{"formula": "enargite Cu₃AsS₄", "case": "+0.8% biaxial strain in the (001) plane", "xc": "PET-MAD-S 1.6 (machine-learned potential)", "volume [Å³/atom]": 18.4, "expt.": "unstrained Cu3AsS4 (Pmn21): volume 18.46 Å³/atom (diffraction)"}
{"formula": "orthorhombic CsPbBr₃", "sg": "Amm2", "xc": "HSE06@PBE", "calculated band gap [eV]": 2.33}
{"formula": "rhombohedral Mg₂Zn₃O₅", "sg": "R3m", "xc": "MACE-MPA-0 (machine-learned potential)", "bulk modulus [GPa]": 124}
{"formula": "tetragonal Ni₂PO₅", "sg": "I4₁/amd", "xc": "DFT-r2SCAN", "net magnetic moment [μB/atom]": 0.38}